Within HSE, C24H24MnN6O4 (space group P-1) is found to have a theoretical smallest direct gap of 3.45 eV.

Within HSE, Zn3WN4 (space group I-42m, no. 121) is found to have a theoretical smallest direct gap of 3.51 eV, a theoretical SOC-corrected band gap of 3.32 eV and a theoretical minimum vertical band gap in the presence of SOC of 3.44 eV. As measured, Zn3WN4 (Pmn21) has a band gap of 4.0 eV (powder, diffuse reflectance).